PBEsol predicts that lanthanum platinum oxide (La2PtO4) [I4/mmm, no. 139] has a volume of 14.6 Å³ per atom.
PBEsol predicts that barium manganese vanadium oxide (Ba2MnVO6) [Pmm2, no. 25] (-1.5% biaxial strain in the (001) plane) has a volume of 11.8 Å³ per atom.
PBE predicts that calcium aluminum zirconium oxide (CaAl2ZrO6) [R32, no. 155] has a volume of 10.1 Å³ per atom.
PBE predicts that copper indium gallium oxide (Cu4InGa3O8) [P-3m1, no. 164] has a volume of 12.0 Å³ per atom.
PBE gives CoCu [P3m1] (-0.5% biaxial strain in the (0001) plane) a volume of 11.4 Å³ per atom.
PBE predicts that PbCaZrSnO6 [F-43m] has a volume of 14.1 Å³ per atom.
PET-OMat-S (machine-learned potential) predicts that magnesium zinc oxide (Mg3ZnO4) [Pmm2, no. 25] (+1.5% biaxial strain in the (010) plane) has a volume of 11.7 Å³ per atom.
GFN1-xTB (tight binding) predicts that tungsten molybdenum selenide (W3MoSe8) [P-6m2, no. 187] has a volume of 19.0 Å³ per atom.
PBE predicts that tantalum molybdenum nitride (TaMo7N8) [P3m1, no. 156] has a volume of 10.2 Å³ per atom.
PBEsol gives lanthanum titanium trioxide [P3m1, no. 156] a volume of 12.8 Å³ per atom. In the lab, LaTiO3 (Pm-3m) shows a volume of 12.05 Å³/atom (diffraction).
PET-MAD-S 1.6 (machine-learned potential) predicts that magnesium zinc oxide (MgZnO2) [Cm, no. 8] (+1.5% uniaxial strain along [010]) has a volume of 11.9 Å³ per atom.
PBEsol gives YFe3GaBi [P-6m2] (+3% uniaxial strain along [1-100]) a volume of 17.3 Å³ per atom.